Calculated properties

Q: What does our DFT code (PBEsol) give for Si: the Si(001) surface with 1 Cl, 1 P and 4 H added, structure 0381b0?
A: The E − E_start is -0.78 eV.

Task: estimate the r²SCAN result for rhombohedral barium zirconium borate (R-3, no. 148).
Answer: formation energy per atom -3.18 eV atom⁻¹

Q: What does GGA-PBE give for orthorhombic AuLa (Pnma, no. 62)?
A: The formation energy per atom is -0.83 eV atom⁻¹.

Q: What does r²SCAN give for orthorhombic Cd2Ni7B7 (Pmmn, no. 59)?
A: The density ρ is 7.75 g cm⁻³, the signed distance to the hull of all other phases (positive above) is 19 meV/atom, the E_coh is 5.07 eV atom⁻¹ and the electronic density of states at the Fermi level N(EF) is 0.29 per eV per atom.

Q: What does r²SCAN+rVV10 give for trigonal WSiO5 (P321, no. 150)?
A: The total magnetic moment per atom is 0.00 μB/atom.

Task: estimate the r²SCAN result for trigonal lithium aluminum disulfide (P3m1, no. 156).
Answer: volume 17.2 Å³/atom

Task: estimate the r²SCAN+rVV10 result for monoclinic PdNiO4 (P2/m, no. 10).
Answer: signed distance to the hull of all other phases (positive above) 51 meV/atom

Q: What does the Hubbard-I limit (on PBEsol, with multiplets scaled to measurement) give for rhombohedral Tm2SiI2 (R-3m, no. 166)?
A: The valence of the f ion in the Hubbard-I limit is 3 and the VB → f electron transfer energy in the Hubbard-I limit is 2.3 eV.

Task: estimate the GGA-PBEsol result for hexagonal OsRe4TiN2 (P-6m2, no. 187).
Answer: formation energy per atom -0.43 eV atom⁻¹

Q: What does r²SCAN with independent particles and HSE06's gap, where absorption reaches 1 per μm give for Ruddlesden-Popper Al2La2SrO7 (gap: HSE06, wavelength: 589, thickness: 500) (remark: by direct transitions alone, 1.12 eV above the indirect gap)?
A: The absorption onset (α = 1 μm⁻¹) is 5.52 eV.

As measured, Li2BeSiO4 (Pc) has a volume of 8.88 Å³/atom (diffraction).
Q: What does r²SCAN give for tetragonal lithium beryllium silicate (I-4, no. 82)?
A: The volume is 8.8 Å³/atom.

Q: What does HSE06+D3 give for tetragonal indium tellurate (P4_2/mnm, no. 136)?
A: The calculated smallest direct gap is 2.75 eV, the density ρ is 6.93 g cm⁻³ and the signed distance to the hull of all other phases (positive above) is 24 meV/atom.

Q: What does r²SCAN give for hexagonal YGaO3 (P63cm)?
A: The density ρ is 5.58 g cm⁻³, the signed distance to the hull of all other phases (positive above) is 38 meV/atom and the E_coh is 6.09 eV atom⁻¹.

Task: estimate the r²SCAN+rVV10 result for monoclinic PtBa3N (P2_1/c, no. 14).
Answer: density ρ 7.09 g cm⁻³, signed distance to the hull of all other phases (positive above) 56 meV/atom, E_coh 4.19 eV atom⁻¹ and electronic density of states at the Fermi level N(EF) 0.48 per eV per atom

Task: estimate the r²SCAN result for LiSiON (P42/m).
Answer: density ρ 2.65 g cm⁻³ and E_coh 5.48 eV atom⁻¹

Q: What does r²SCAN give for the monoclinic Rh7Ac3Li2(001) surface (Cm, no. 8)?
A: The surface energy γ is 1.09 J m-2.

Q: What does HSE06+D3 give for Pb2(BO3)I (P321)?
A: The calculated bandgap is 3.87 eV.

Q: What does r²SCAN give for the rhombohedral Au3P2(02-21) surface (R-3m, no. 166)?
A: The work function Φ is 5.18 eV.

Task: estimate the GGA-PBE result for cubic GaCuPt2 (Fm-3m, no. 225).
Answer: formation energy per atom -0.42 eV atom⁻¹

Task: estimate the r²SCAN result for Tm3B2N4 (Immm).
Answer: volume 11.3 Å³/atom

Q: What does r²SCAN give for the tetragonal Al2BaGe2(103) surface (I4/mmm, no. 139)?
A: The work function Φ is 3.63 eV.

Task: estimate the r²SCAN result for Sc2O2Se (P-3m1).
Answer: density ρ 4.66 g cm⁻³, signed distance to the hull of all other phases (positive above) 11 meV/atom and E_coh 6.47 eV atom⁻¹

Task: estimate the r²SCAN+rVV10 result for rhombohedral Pd4La3 (R-3, no. 148).
Answer: total magnetic moment per atom 0.00 μB/atom

Task: estimate the r²SCAN+rVV10 result for the (01-11) surface of ZrCu2P2 (P-3m1).
Answer: work function Φ 4.27 eV

Q: What does r²SCAN+rVV10 give for tetragonal Tl2ICl (P4/mmm, no. 123)?
A: The volume is 31.8 Å³/atom.

Task: estimate the VASP (tuned hybrid, single points) result for a hole carrier in MgO with applied lattice strains of +0.7% and 0%.
Answer: hopping energy barrier ΔE_hop 0.175 eV

Task: estimate the r²SCAN+rVV10 result for rhombohedral niobium oxytrifluoride (R32, no. 155).
Answer: volume 16.5 Å³/atom

Task: estimate the VASP (PBEsol with hybrid band edges) result for GaSe, doped with 10^18.1 cm⁻³ Cd, grown at 700 °C with anion share 1 (remark: in holes, at the solubility limit).
Answer: log₁₀(doping limit/cm⁻³) 16.30

Task: estimate the GGA-PBE result for CsTaSe3 (P63/mmc).
Answer: total magnetic moment per atom 0.00 μB/atom

Task: estimate the HSE (33% exact exchange) defect energies in mass action result for a crystal of SnSe grown at anion share 1 and a temperature of 300 °C, with sodium doping of 10^18.65 per cm³ (remark: in holes, at the solubility limit).
Answer: log₁₀(doping limit/cm⁻³) 18.76

Task: estimate the GGA-PBEsol result for tetragonal Ru4Ta5Y (P4/mmm, no. 123).
Answer: total magnetic moment per atom 0.00 μB/atom

Q: What does r²SCAN+U, scaled to measurement give for defect chalcopyrite cadmium thioaluminate?
A: The r²SCAN+U emission energy Eem of Mn²⁺ is 2.15 eV.